First-principles data

HSE06+D3(BJ) predicts that HgAsP in P3m1, no. 156 has an atomic volume of 23.6 Å3/atom. OFR2 predicts that L10 VPt has an atomic volume of 13.9 Å3/atom. In the lab, VPt (P4/mmm) shows a volume of 14.08 Å³/atom (diffraction). HSE06 hybrid DFT predicts that sphalerite-type CdSe ((110) biaxial strain, ε = -3%) has an atomic volume of 28.1 Å3/atom. In the lab, unstrained CdSe (P63mc) shows a volume of 28.05 Å³/atom (diffraction). DFT (PBEsol) gives Ca₂Pd₂Mg in Immm, no. 71 an atomic volume of 22.0 Å3/atom. DFT (PBEsol) predicts that Sr2HfO4 in Pbam (-3% biaxial strain in the (001) plane) has an atomic volume of 14.0 Å3/atom. SevenNet-l3i5 (machine-learned potential) predicts that RbK2TlI4 in P2/m has an atomic volume of 47.6 Å3/atom. BEEF-vdW predicts that Ba2Rh in P63mc has an atomic volume of 44.5 Å3/atom. r²SCAN-L predicts that MgZn in Cmmm, no. 65 has an atomic volume of 17.2 Å3/atom. MACE-MPA-0 (machine-learned potential) gives Sr₂Ag₄Ga₂SnSi in C2, no. 5 an atomic volume of 23.0 Å3/atom. HSE06 hybrid DFT predicts that CaAg₂GeS₄ in I222, no. 23 (+0.75% uniaxial strain parallel to [100]) has an atomic volume of 22.3 Å3/atom. r2SCAN meta-GGA gives InGaAl₂N₄ in Amm2, no. 38 an atomic volume of 11.9 Å3/atom. r²SCAN+SOC predicts that Zr₄Mo₄Al₃Ga in Amm2, no. 38 has an atomic volume of 18.1 Å3/atom. optPBE-vdW gives TiMnAu₄ in C2/m, no. 12 an atomic volume of 17.3 Å3/atom. r2SCAN meta-GGA gives Si₄S₇O in P1, no. 1 an atomic volume of 21.5 Å3/atom. r²SCAN+rVV10 gives TaVGe in I4/mmm, no. 139 an atomic volume of 15.1 Å3/atom. DFT (PBEsol) gives Sc2Pd3Sn2 in R3m an atomic volume of 18.8 Å3/atom. DFT (PBEsol) gives ScV₃O₆ in R3, no. 146 an atomic volume of 10.2 Å3/atom. HSE06 hybrid DFT predicts that LaPtGe₃ in I4mm, no. 107 (+3% uniaxial strain parallel to [001]) has an atomic volume of 20.4 Å3/atom. DFT (PBEsol) predicts that Mg6TeS4Se in Cm has an atomic volume of 24.6 Å3/atom. DFT (PBEsol) gives CsCaCl₃ in P4/mbm, no. 127 an atomic volume of 30.6 Å3/atom. DFT-LDA predicts that Ge3Si in R3m has an atomic volume of 21.6 Å3/atom. r²SCAN+D3(BJ) predicts that Zn2BiSbO6 in R-3 has an atomic volume of 13.0 Å3/atom. rVV10 predicts that WTe₂ in R3m, no. 160 has an atomic volume of 26.8 Å3/atom. DFT (PBEsol) gives Pb₅S₄Se in R3̄m, no. 166 an atomic volume of 26.2 Å3/atom. HSE06 hybrid DFT gives BaSrPt2Ga2Sn4 in Amm2 an atomic volume of 24.7 Å3/atom. r²SCAN+SOC predicts that MoGe₂ in P6₂22, no. 180 has an atomic volume of 15.0 Å3/atom. Experimentally, MoGe2 (Pnma) has a volume of 15.65 Å³/atom (diffraction). PET-OMat-S+D3(BJ) (machine-learned potential) gives Sn₂SiGeSe₈ in P1̄, no. 2 an atomic volume of 23.9 Å3/atom. rVV10 predicts that Pb₄Te₂Br₃Cl in Cm, no. 8 has an atomic volume of 34.9 Å3/atom. r2SCAN meta-GGA predicts that Ca₃InO in Pm3̄m, no. 221 (under 6 GPa) has an atomic volume of 21.0 Å3/atom. DFT (PBEsol) predicts that PbSi₃ in C2/m, no. 12 has an atomic volume of 24.1 Å3/atom. MS-PBEl gives B1 GeC an atomic volume of 10.4 Å3/atom. DFT-LDA gives B2 AlPt in Pm3̄m, no. 221 an atomic volume of 14.1 Å3/atom.